{"compound": "wolframite-type ScTaO4", "space_group": "P2/c", "system": "+2.4% uniaxial strain along [010]", "method": "PBEsol", "remark": "doubtful", "directionally averaged hole effective mass (harmonic mean) [m_0]": 1.787}
{"compound": "RhCu3", "space_group": "I4/mmm", "system": "+2.4% shear deformation between [100] and [001]", "method": "PBEsol", "density of states N(E) averaged over approximately E_F ± 0.2 eV [states/eV per atom]": 0.704, "mean Fermi speed [10⁵ m/s]": 2.187, "E_strained − E_unstrained [meV/atom]": 2.169, "shear stress σ_s [GPa]": 2.365}
{"compound": "CuFeCl3Br", "space_group": "P1", "method": "PET-OMat-S (machine-learned potential)", "mean atomic volume [Å3/atom]": 29}
{"compound": "Zr2CrAg", "space_group": "P4/mmm", "system": "+1% equibiaxial strain in (001)", "method": "vdW-DF3-opt2", "density of states N(E) averaged over approximately E_F ± 0.2 eV [states/eV per atom]": 1.063, "mean Fermi speed [10⁵ m/s]": 2.930}
{"compound": "lithium niobate-type TiFeO3", "method": "PBEsol+DMFT", "long-time d-shell moment in the paramagnet (maximum over sites) [μB]": 3.808, "largest instantaneous d-electron local moment [μB]": 3.838}
{"compound": "chalcopyrite CuBSe2", "system": "-4.5% equibiaxial strain in (001)", "method": "SOGGA11-X", "energy at which optical absorption first reaches 10 per micrometre [eV]": 5.151, "R(589 nm) [%]": 20.25, "refractive index n (λ = 589 nm)": 2.637, "extinction coefficient at 589 nm": 0.000, "refractive index n (λ = 193 nm)": 3.122, "extinction coefficient at 193 nm": 1.414}
{"compound": "magnesium orthogermanate", "space_group": "I-42d", "method": "SevenNet-l3i5 (machine-learned potential)", "mean atomic volume [Å3/atom]": 13, "experiment": "Mg2GeO4 (Fd-3m): volume = 10.01 Å³/atom (diffraction)"}
{"compound": "C10H7N3", "space_group": "P-1", "method": "optB88-vdW", "calculated min. direct gap [eV]": 2.268}
{"compound": "V5CuFe4", "space_group": "P4/mmm", "method": "SevenNet-l3i5 (machine-learned potential)", "remark": "doubtful: it relaxed to a cell whose proportions differ from the given one's by over 8%; without LO-TO splitting", "highest Γ-point phonon frequency [cm^-1]": 330}
{"compound": "InGa3NAs3", "space_group": "P3m1", "method": "r2SCAN", "formation energy per atom [eV atom⁻¹]": -0.1}
{"compound": "WOBr2I2", "space_group": "P1", "method": "HSE06", "remark": "doubtful: it includes the strain energy of another functional's geometry", "formation energy per atom [eV atom⁻¹]": -0.8}
{"compound": "Fe2Ir4Au3", "space_group": "C2/m", "method": "HISS", "density of states N(E) averaged over approximately E_F ± 0.2 eV [states/eV per atom]": 0.366, "spin polarisation of the electronic states near the Fermi level [%]": -35.53, "max. atomic spin moment m_s [μB]": 3.568}
{"compound": "Zr5Pt4Au", "space_group": "P4/mmm", "method": "PBEsol", "density of states N(E) averaged over approximately E_F ± 0.2 eV [states/eV per atom]": 0.891}
{"compound": "Cr4NiGaC2", "space_group": "P-6m2", "system": "+1.5% uniaxial strain parallel to [11-20]", "method": "r2SCAN+rVV10", "density of states N(E) averaged over approximately E_F ± 0.2 eV [states/eV per atom]": 0.966}
{"compound": "C7H12Cl6N6O6", "space_group": "C2", "system": "at p = 2 GPa", "method": "HSE06+D3(BJ)", "wavenumber of the lowest-lying optical phonon at the Brillouin zone centre (negative if imaginary) [cm^-1]": 52.43}
{"compound": "Mo2V2C3", "space_group": "R3m", "system": "at p = 4 GPa", "method": "PBEsol+DMFT", "calculated VBM–CBM gap [eV]": 0.0}
{"compound": "SrRhO6Br", "space_group": "P312", "system": "at the lattice parameters of SrRhO6I", "method": "HSE06", "remark": "doubtful: two programs disagree under PBEsol", "average nearest-neighbor distance ⟨d_NN⟩ [Å]": 1.932, "average nearest-neighbor distance at the 6-coordinate Br site [Å]": 1.828}
{"compound": "Mg2ZnO3", "space_group": "I4/mmm", "system": "-1% equibiaxial strain in (100)", "method": "PBEsol", "lattice parameter c [Å]": 12.55, "mass density [g/cc]": 4.795, "average nearest-neighbor distance ⟨d_NN⟩ [Å]": 2.086, "smallest first-neighbour distance of magnesium [Å]": 2.077, "longest Mg bond length in the first coordination shell [Å]": 2.115, "relative change in the (100) interplanar spacing [%]": 0.604}
{"compound": "strontium disulfide", "space_group": "Pnma", "method": "PBEsol", "calculated min. direct gap [eV]": 1.787}
{"compound": "InZrCu4", "space_group": "F-43m", "method": "PBEsol", "density of states N(E) averaged over approximately E_F ± 0.2 eV [states/eV per atom]": 0.641}
{"compound": "CH3Cl3Sn", "space_group": "Pnma", "system": "at p = 4 GPa", "method": "LDA", "electron band mass [m_0]": 0.63}
{"compound": "Sr2NiPt3Si4", "space_group": "P-4m2", "method": "WC", "formation energy per atom [eV atom⁻¹]": -0.9}
{"compound": "AlGaTe3", "space_group": "Pmm2", "method": "PBEsol", "formation energy per atom [eV atom⁻¹]": -0.3}
{"compound": "Ti3Pd2PtGe2Si", "space_group": "Amm2", "system": "+2% uniaxial strain along [001]", "method": "OFR2", "density of states N(E) averaged over approximately E_F ± 0.2 eV [states/eV per atom]": 0.499}
{"compound": "K4LiCuAsSb", "space_group": "Cm", "method": "WC", "calculated VBM–CBM gap [eV]": 0.9}
{"compound": "CaZrN2", "space_group": "Imma", "method": "r2SCAN", "mass density [g/cc]": 5.044, "average nearest-neighbor distance ⟨d_NN⟩ [Å]": 2.295, "a-axis length [Å]": 6.616, "lattice parameter b [Å]": 9.470, "lattice parameter c [Å]": 6.697}
{"compound": "UGa2", "space_group": "P6/mmm", "method": "PBEsol+SOC", "remark": "doubtful: the cell's symmetry or starting geometry may have kept it from a lower structure", "density of states N(E) averaged over approximately E_F ± 0.2 eV [states/eV per atom]": 1.602, "max. atomic spin moment m_s [μB]": 1.739, "maximum absolute m_orb over all atomic sites [μB]": 1.045, "experiment": "ordered moment = 3 μB (for U, neutron diffraction)"}
{"compound": "Sr2SnS3", "space_group": "C2/c", "method": "SevenNet-l3i5 (machine-learned potential)", "incompressibility [GPa]": 49}
{"compound": "Pb2SnSTeSe", "space_group": "Cmcm", "method": "HSEsol", "calculated VBM–CBM gap [eV]": 0.5}
{"compound": "Ca2ZrTiO6", "space_group": "P4/mmm", "method": "PBEsol", "electron band mass [m_0]": 0.65}
{"compound": "Sn2Cd2S3Te", "space_group": "P4mm", "method": "PBEsol", "formation energy per atom [eV atom⁻¹]": -0.4}
{"compound": "AgH4WNS4", "space_group": "I-4", "method": "HSE06+D3", "a-axis length [Å]": 7.973, "lattice parameter c [Å]": 5.870, "mass density [g/cc]": 3.898, "average nearest-neighbor distance ⟨d_NN⟩ [Å]": 1.697, "experiment": "a = 7.971, c = 5.839 Å (powder diffraction)"}